Computed values

With PET-OMAD-S (machine-learned potential), we obtain for CsPSSe2 in Immm (+1.6% uniaxial deformation along [100]) (remark: without LO-TO splitting) a highest zone-center phonon of 505 cm-1.

Calculations on LiSr2O6I in R-3 with r2SCAN+D4 (remark: without LO-TO splitting) yield a highest zone-center phonon of 741 cm-1.

Calculations on A15 Mo3Ir (+2% uniaxial deformation along [111]) with HSE12 (remark: without LO-TO splitting) yield a highest zone-center phonon of 228 cm-1.

With PET-OMAD-S (machine-learned potential), we obtain for Nb5Ti in C2/m (remark: without LO-TO splitting) a highest zone-center phonon of 185 cm-1.

With DFT (r2SCAN), we obtain for V4Ni in C2/m ((001)-plane biaxial strain: -1.5%) (remark: without LO-TO splitting) a highest zone-center phonon of 301 cm-1.

Calculations on Cu2GeSe2Te in Imm2 with PET-OMAD-S (machine-learned potential) (remark: without LO-TO splitting) yield a highest zone-center phonon of 251 cm-1.

With GFN1-xTB (tight binding), we obtain for η-Ti3N2 in R-3m (remark: without LO-TO splitting) a highest zone-center phonon of 415 cm-1.

Calculations on ordered NbOI0.5Br1.5 in P1 (+3% uniaxial deformation along [010]) with CHGNet 0.3.0+D3(BJ) (machine-learned potential) (remark: doubtful: it relaxed to a cell whose proportions differ from the given one's by over 8%; without LO-TO splitting) yield a highest zone-center phonon of 444 cm-1.

Calculations on Cd4SeTe3 in Pm with Stillinger-Weber (force field) (remark: without LO-TO splitting) yield a highest zone-center phonon of 232 cm-1.

Calculations on TiPtNiZn in I-4m2 (under uniaxial strain of -2.25% in the [100] direction, other dimensions fixed) with DFT (r2SCAN) (remark: without LO-TO splitting) yield a highest zone-center phonon of 292 cm-1.

With DFT-PBEsol, we obtain for LaIrPoO6 in P312 (remark: without LO-TO splitting) a highest zone-center phonon of 652 cm-1.

With DFT (r2SCAN), we obtain for MgCd2ZnSO3 in Pm (+0.8% uniaxial strain along [010]) (remark: without LO-TO splitting) a highest zone-center phonon of 532 cm-1.

Calculations on Al3As2Sb in P63mc with PET-OMat-S (machine-learned potential) (remark: without LO-TO splitting) yield a highest zone-center phonon of 365 cm-1.

Calculations on NaAgCdGeO4 in I-4 (at the lattice parameters of NaAgCdPbO4) with DFT (r2SCAN) (remark: without LO-TO splitting) yield a highest zone-center phonon of 665 cm-1.

Calculations on CdSb2 in Pna21 with DFT-PBEsol (remark: without LO-TO splitting) yield a highest zone-center phonon of 183 cm-1.

With DFT-PBEsol, we obtain for Hf2CrIn in P4/mmm (+2.4% uniaxial deformation along [100]) (remark: doubtful: differences from other cells or methods may come from unequal k-meshes, smearings or other settings; without LO-TO splitting) a highest zone-center phonon of 206 cm-1.

With DFT (r2SCAN), we obtain for Sc2HfN3 in Immm (remark: without LO-TO splitting) a highest zone-center phonon of 576 cm-1.

With DFT-PBEsol, we obtain for ordered BaAl2Si1.5Sn0.5 in P-4m2 (remark: without LO-TO splitting) a highest zone-center phonon of 349 cm-1.

Calculations on SrSbNO2 in Ima2 with DFT-PBEsol (remark: without LO-TO splitting) yield a highest zone-center phonon of 843 cm-1.

Calculations on BeZnGe2N4 in I-4 with PET-MAD-S 1.6+D3(BJ) (machine-learned potential) (remark: without LO-TO splitting) yield a highest zone-center phonon of 779 cm-1.

Calculations on MgPb2SnSe4 in C2/m (at 2 GPa) with hybrid DFT (HSE06) (remark: without LO-TO splitting) yield a highest zone-center phonon of 206 cm-1.

With DFT (r2SCAN), we obtain for Ti2MoNi in P4/mmm (remark: without LO-TO splitting) a highest zone-center phonon of 311 cm-1.

Calculations on BaSr2Zn in I4/mmm with hybrid DFT (HSE06) (remark: without LO-TO splitting) yield a highest zone-center phonon of 105 cm-1.

With r2SCAN+D3(BJ)-ATM, we obtain for AgTlI4 in I-4 (under 3 GPa pressure) (remark: without LO-TO splitting) a highest zone-center phonon of 153 cm-1.

Calculations on ordered BiSI0.75Cl0.25 in Cm (at the lattice parameters of Bi4Se4I3Cl) with rVV10 (remark: without LO-TO splitting) yield a highest zone-center phonon of 224 cm-1.

Calculations on CaMgSe2 in P4/mmm with DFT-PBEsol (remark: without LO-TO splitting) yield a highest zone-center phonon of 237 cm-1.

With DFT (r2SCAN), we obtain for AgInTe2O8 in C2/m (remark: without LO-TO splitting) a highest zone-center phonon of 842 cm-1.

Calculations on CaF2 in Fm-3m with hybrid DFT (HSE06) (remark: without LO-TO splitting) yield a highest zone-center phonon of 319 cm-1. In the lab, it shows a highest zone-centre phonon of 320 cm⁻¹ (fluorite, Raman spectroscopy).

With rVV10, we obtain for epsilon-InSe in P-6m2 (+1.5% uniaxial deformation along [11-20]) (remark: without LO-TO splitting) a highest zone-center phonon of 209 cm-1. Experiment gives unstrained InSe (P-6m2) a highest zone-centre phonon of 226 cm⁻¹ (Raman scattering).

Calculations on Cd4Zn3S5Te2 in R3m with DFT-PBEsol (remark: without LO-TO splitting) yield a highest zone-center phonon of 319 cm-1.

With DFT (r2SCAN), we obtain for InAg4Sn in C2/m (at the lattice parameters of AuAg4Sn) (remark: without LO-TO splitting) a highest zone-center phonon of 188 cm-1.

Calculations on NiZnTe in P4/nmm with HISS (remark: without LO-TO splitting) yield a highest zone-center phonon of 197 cm-1.